[r2SCAN+rVV10] monoclinic Al2Cu2SeS3 [Pm]: average volume per atom = 18.9 Å3/atom
[r2SCAN] WReSiB [I41/amd]: magnetization M = 0.00 μB per atom
[r2SCAN] trigonal Nb5B8S2 [P-3m1]: volumetric mass density = 6.02 g/cm^3, energy relative to competing phases = 4 meV per atom, crystal binding energy relative to isolated atoms = 6.70 eV atom⁻¹, total DOS at the Fermi energy = 0.22 per eV per atom
[r2SCAN] orthorhombic NiScSi3 [Cmmm], face: (0 0 1), rich: Si: (001) surface energy for the lowest-energy termination under the most Si-rich conditions = 1.52 J/m²
[r2SCAN+rVV10] tetragonal ThAsSe [P4/nmm]: formation enthalpy = -1.66 eV atom⁻¹
[r2SCAN] rhombohedral Co3Y [R-3m]: magnetization M = 1.01 μB per atom; vs lab value: saturation moment per atom 0.38 μB (crystalline, average Co moment)
[r2SCAN] orthorhombic PtOs2Re2 [Cmcm]: magnetization M = 0.00 μB per atom
[VASP (PBEsol)] ZnTe grown at 500 °C with anion share 0, incorporating 10% CdTe and 10^17.5 arsenic atoms per cm³: log₁₀(p/cm⁻³) = 17.42, dopant chemical potential relative to saturation = -0.721 eV
[PET-MAD (on structures that it relaxed, not DFT)] tetragonal GdB2C2(001) [P4/mbm]: activation energy for dissociative chemisorption of H2(g) (ML potential energies and geometries) = 0.54 eV, activation energy for H2* dissociation (ML potential energies and geometries) = 0.83 eV
[HSE06, with the vacuum from r2SCAN+rVV10] monoclinic CuP4Se3Cl(100) [P21/c]: ionisation energy calculated with HSE06 = 5.61 eV, E_vac − E_CBM (HSE06, most stable face) = 3.11 eV
[r2SCAN] rhombohedral Al9Ac2Ba4 [R-3m]: volumetric mass density = 4.78 g/cm^3, crystal binding energy relative to isolated atoms = 3.50 eV atom⁻¹, total DOS at the Fermi energy = 0.491 per eV per atom
[r2SCAN] orthorhombic Mg4AcCa2Ge4(121) [Immm]: surface formation energy = 0.72 J/m²
[our DFT code (r2SCAN, Freysoldt)] 3-fold coordinated VO with a neighboring Sr atom in HfO2 for Δμ(O) = −3 eV (remark: Fermi level 2 eV below the conduction edge): formation energy E_f = 2.82 eV
[r2SCAN+D4] trigonal WSeS [P-3m1]: calculated Eg = 1.03 eV; vs lab value: WSeS (P3m1): optical gap 1.89 eV (film, 1 layer, 4 K, reflectance contrast and photoluminescence)
[r2SCAN] trigonal B4AsP3 [P3m1]: calculated Eg = 1.35 eV
[r2SCAN] Tl2Pb5Bi2Te10 [R-3m]: average volume per atom = 34.8 Å3/atom
[r2SCAN] orthorhombic ZrPbKF7 [Cmcm]: average volume per atom = 18.0 Å3/atom
[r2SCAN+rVV10] cubic NiGe2 [Fm-3m]: average volume per atom = 15.1 Å3/atom
[r2SCAN+rVV10] cubic Sn3Ca [Pm-3m]: average volume per atom = 26.2 Å3/atom; vs lab value: volume 26.49 Å³/atom (diffraction)
[r2SCAN with core polarisation] negatively charged NV center in diamond at a strain of (−1.5%, +1.5%, 0%) and a ¹³C abundance of 0.685%: isotropic hyperfine coupling of ¹³C at C1 = 152 MHz
[r2SCAN+rVV10] KAcRh4As4 [P4/mmm]: formation enthalpy = -0.81 eV atom⁻¹
[r2SCAN+rVV10] trigonal WSiO5(0001) [P321], another termination (remark: may be polar): surface formation energy = 2.39 J/m²
[HSE06] tetragonal AlCuCl4 [I-4]: calculated Eg = 4.69 eV; vs lab value: AlCuCl4 (P-42c): optical gap 4.3 eV (powder, diffuse reflectance edge)
[GW (G0W0@r2SCAN)] KYTe2 [R-3m], start: r²SCAN: calculated Eg = 2.64 eV